{"formula": "ReBe22", "sg": "Fd-3m, No. 227", "xc": "r2SCAN", "rigidity modulus [GPa]": 163, "elastic modulus [GPa]": 353, "lateral contraction ratio ν": 0.08, "mass per unit volume [g/cm³]": 3.37, "bulk modulus of elasticity [GPa]": 141, "universal anisotropy index A^U": 0.01, "lab value": "density = 3.304 g/cm³ (X-ray density), bulk modulus = 155 GPa (cubic ZrZn22 type, powder, 300 K, high-pressure synchrotron x-ray diffraction)"}
{"formula": "BaPd4F12", "sg": "Im-3m", "xc": "r2SCAN", "atomic volume [A^3/atom]": 17}
{"formula": "LaPt2As2", "sg": "I4/mmm", "xc": "r2SCAN", "L* (CIELAB colour)": 72, "a*": 4, "CIELAB b*": -1, "chroma (C*_ab)": 5}
{"formula": "Mg2InBi", "sg": "P4/mmm", "xc": "r2SCAN+rVV10", "average Bader volume of Mg [Å³]": 8.8, "average Bader volume of In [Å³]": 37.0, "average Bader volume of Bi [Å³]": 43.9}
{"formula": "Sr2CaSn6", "sg": "C2/m, No. 12", "xc": "r2SCAN", "ε_2 at 0.5 eV excluding the intraband (Drude) term": 34, "ε_2 at 0.75 eV excluding the intraband (Drude) term": 33, "ε_2 at 1 eV excluding the intraband (Drude) term": 31, "ε_2 at 1.25 eV excluding the intraband (Drude) term": 35, "ε_2 at 1.5 eV excluding the intraband (Drude) term": 31, "ε_2 at 2 eV excluding the intraband (Drude) term": 25}
{"formula": "Cs(BF4)2", "sg": "C2/m, No. 12", "xc": "r2SCAN", "modulus of the boron nuclear quadrupole coupling e²Qq/h [MHz]": 1.16, "highest-frequency B NQR line [MHz]": 0.578}
{"formula": "Pb2SnO4", "sg": "P42/mbc, No. 135", "xc": "r2SCAN", "E_form [eV atom⁻¹]": -1.5}
{"formula": "Cs2LiCrH6", "sg": "P-3m1", "xc": "r2SCAN", "EFG V_zz (Cs) [×10²¹ V/m²]": 6.11, "electric field gradient asymmetry η at the cesium nucleus": 0.00, "modulus of the cesium nuclear quadrupole coupling e²Qq/h [MHz]": 0.507, "highest-frequency Cs NQR line [MHz]": 0.109, "EFG V_zz (Li) [×10²¹ V/m²]": -0.148, "electric field gradient asymmetry η at the lithium nucleus": 0.00}